First-principles data

compound, symmetry, system, functional, remark, computed E_gap [eV], experimental value
HfCuGe2, P4/nmm, -, r²SCAN, -, 0.00, "band gap = 0 eV (a metal, no gap)"
Ta5Nb2Co6, R-3m, "(10-11) surface, 12.6 Å film", HSE, -, 0.00, -
Ga2Ge2O7, C2/c, -, GGA-PBEsol, -, 2.75, -
Nb4Ru, C2/m, -, rMS-RPBEl, -, 0.00, -
monoclinic Ag3 Al1 Ni1, "Cm, no. 8", -, LDA, -, 0.00, -
hexagonal Au2 Ga2 Sb1, "P63/mmc, no. 194", -, r²SCAN, -, 0.00, -
monoclinic Ag1 La3 O6, "P2/m, no. 10", -, HSE, -, 2.39, -
monoclinic As5 La6 Sb1, "C2/m, no. 12", -, GGA-PBEsol, -, 0.00, -
monoclinic Ag1 Mn1 Sn1 Te3, "P21/m, no. 11", -, HISS, -, 0.00, -
PtAg5, P-62m, "(10-10) surface, 17.0 Å film", BEEF-vdW, -, 0.00, -
rhombohedral Ba1 Pt3(10-10) surface, "R-3m, no. 166", 3.9 Å film, HSE12s, -, 0.00, -
monoclinic Be2 Hg1 S6 Zn3(100) surface, "C2, no. 5", 16.7 Å film, GGA-PBEsol, -, 2.11, -
tetragonal As2 Hg1, "I4122, no. 98", -, vdW-DF3-opt2, -, 0.00, -
monoclinic gallium monochloride, "C2/m, no. 12", "two-dimensional structure, 3 layers", HSE06+D3, -, 1.42, -
orthorhombic Cd1 O2 Rb2(001) surface, "Pbcn, no. 60", 12.6 Å film, PBEsol+D3, -, 1.36, -
VCrPt2, P4/mmm, -, GGA-PBEsol, doubtful, 0.00, -
trigonal Cu1 Se2 Y1(11-20) surface, "P3m1, no. 156", 4.0 Å film, GGA-PBEsol, -, 1.85, -
tetragonal Al3 Cu1 Ru1(110) surface, "I4mm, no. 107", 8.8 Å film, LDA, -, 0.00, -
YPd2Zn4, P42/mnm, -, GGA-PBEsol, -, 0.00, -
orthorhombic Al4 Pd11 Pt1, "Amm2, no. 38", -, r²SCAN, -, 0.00, -
hexagonal Bi2 Hf3 Pd3 Sb1, "P-6, no. 174", -, N12, -, 0.00, -
Ru2Co11NiZn2, I4/mmm, -, r²SCAN, -, 0.00, -
tetragonal Cu1 Nb1 Ru2 Ta2(110) surface, "P4mm, no. 99", 8.5 Å film, LDA, -, 0.00, -
BaSiO3, P212121, "(001) surface, 18.7 Å film", HSE, -, 5.20, -